First-principles data

r²SCAN, at 300 K with vibrations run on FeCoB2 (Pmc21, #26) finished: r2SCAN volume at room temperature including vibrational effects = 7.89 Å³ per atom
r²SCAN, at 300 K with vibrations run on β-tantalum oxynitride (P21/c, #14) finished: r2SCAN volume at room temperature including vibrational effects = 10.75 Å³ per atom [lab value: volume 10.76 Å³/atom (diffraction)]
r²SCAN, at 300 K with vibrations run on Ca2In2O5 (Pnma, #62) finished: r2SCAN volume at room temperature including vibrational effects = 14.36 Å³ per atom
r²SCAN, at 300 K with vibrations run on AuScO2 (R-3m) finished: r2SCAN volume at room temperature including vibrational effects = 13.92 Å³ per atom
r²SCAN, at 300 K with vibrations run on PaC2 (I4/mmm) finished: r2SCAN volume at room temperature including vibrational effects = 13.46 Å³ per atom
r²SCAN, at 300 K with vibrations run on SrNiAl2 (Cmcm, #63) finished: r2SCAN volume at room temperature including vibrational effects = 21.13 Å³ per atom
r²SCAN, at 300 K with vibrations run on rock-salt quicklime (Fm-3m, #225) finished: r2SCAN volume at room temperature including vibrational effects = 13.98 Å³ per atom [lab value: volume 13.94 Å³/atom (298 K, diffraction)]
r²SCAN, at 300 K with vibrations run on lanthanum hafnium oxide pyrochlore finished: r2SCAN volume at room temperature including vibrational effects = 14.37 Å³ per atom
r²SCAN+rVV10, at 300 K with vibrations run on LiBiSe2 (P-3m1, #164) finished: r2SCAN volume at room temperature including vibrational effects = 24.74 Å³ per atom
r²SCAN, at 300 K with vibrations run on CaWN2 (P63/mmc, #194) finished: r2SCAN volume at room temperature including vibrational effects = 11.32 Å³ per atom
r²SCAN, at 300 K with vibrations run on ordered Na0.5Li0.5N (Pnma, #62) finished: r2SCAN volume at room temperature including vibrational effects = 11.54 Å³ per atom
r²SCAN, at 300 K with vibrations run on Fe7Ga (Im-3m, #229) finished: r2SCAN volume at room temperature including vibrational effects = 12.06 Å³ per atom
r²SCAN, at 300 K with vibrations run on ScCoC2 (P4/nmm, #129) finished: r2SCAN volume at room temperature including vibrational effects = 10.11 Å³ per atom
r²SCAN, at 300 K with vibrations run on Dy3Cu3Sb4 (I-43d, #220) finished: r2SCAN volume at room temperature including vibrational effects = 21.97 Å³ per atom
r²SCAN, at 300 K with vibrations run on Mn2TiO6 (P42/mnm, #136) finished: r2SCAN volume at room temperature including vibrational effects = 9.68 Å³ per atom
r²SCAN, at 300 K with vibrations run on LaTaO4 (lanthanum tantalate) (C2/c, #15) finished: r2SCAN volume at room temperature including vibrational effects = 13.96 Å³ per atom [lab value: LaTaO4 (Cmc21): volume 13.61 Å³/atom (diffraction)]
r²SCAN, at 300 K with vibrations run on GaSbO4 (gallium antimonate) (Cmmm, #65) finished: r2SCAN volume at room temperature including vibrational effects = 10.87 Å³ per atom
r²SCAN, at 300 K with vibrations run on CaHf(BO3)2 (R-3, #148) finished: r2SCAN volume at room temperature including vibrational effects = 11.35 Å³ per atom
r²SCAN, at 300 K with vibrations run on CaAl2O4 (P21/c) finished: r2SCAN volume at room temperature including vibrational effects = 12.64 Å³ per atom [lab value: volume 12.73 Å³/atom (diffraction)]
r²SCAN, at 300 K with vibrations run on GdCo2 (Fd-3m, #227) finished: r2SCAN volume at room temperature including vibrational effects = 15.86 Å³ per atom
r²SCAN, at 300 K with vibrations run on Nd2CoGe2 (C2/m) finished: r2SCAN volume at room temperature including vibrational effects = 22.14 Å³ per atom
r²SCAN, at 300 K with vibrations run on Pt2TiO6 (P-31m, #162) finished: r2SCAN volume at room temperature including vibrational effects = 10.64 Å³ per atom
r²SCAN, at 300 K with vibrations run on CaVO2 (R-3m, #166) finished: r2SCAN volume at room temperature including vibrational effects = 11.61 Å³ per atom
r²SCAN, at 300 K with vibrations run on Y2B5 (P21/c, #14) finished: r2SCAN volume at room temperature including vibrational effects = 12.63 Å³ per atom
r²SCAN, at 300 K with vibrations run on LuIr3Si7 (R-3c, #167) finished: r2SCAN volume at room temperature including vibrational effects = 15.12 Å³ per atom
r²SCAN, at 300 K with vibrations run on Cu3Ga (P63/mmc, #194) finished: r2SCAN volume at room temperature including vibrational effects = 12.34 Å³ per atom
r²SCAN, at 300 K with vibrations run on CaGe2O5 (Pbam, #55) finished: r2SCAN volume at room temperature including vibrational effects = 10.97 Å³ per atom [lab value: CaGe2O5 (P1): volume 11.28 Å³/atom (diffraction)]
r²SCAN, at 300 K with vibrations run on Pt2HfO6 (P42/mnm, #136) finished: r2SCAN volume at room temperature including vibrational effects = 11.57 Å³ per atom
r²SCAN, at 300 K with vibrations run on ZrTaSiBO8 (I-4m2, #119) finished: r2SCAN volume at room temperature including vibrational effects = 9.95 Å³ per atom
r²SCAN+rVV10, at 300 K with vibrations run on AgScTe2 (P-3m1, #164) finished: r2SCAN volume at room temperature including vibrational effects = 26.46 Å³ per atom
r²SCAN, at 300 K with vibrations run on ordered Hf0.5Zr0.5Fe2 (F-43m, #216) finished: r2SCAN volume at room temperature including vibrational effects = 14.82 Å³ per atom
r²SCAN, at 300 K with vibrations run on FeSi-type osmium monosilicide finished: r2SCAN volume at room temperature including vibrational effects = 13.53 Å³ per atom [lab value: volume 13.22 Å³/atom (diffraction)]